First-principles data

compound & space group & system & method & volume [Å³/atom] & measured \\
\hline
β-Mn2V2O7 & C2/m & +1% biaxial strain in the (100) plane & r2SCAN & 12.5 & unstrained Mn2V2O7 (C2/m): volume 12.85 Å³/atom (diffraction) \\
Ca$_{2}$AsH & P4/mmm, #123 & - & PBEsol & 21.2 & - \\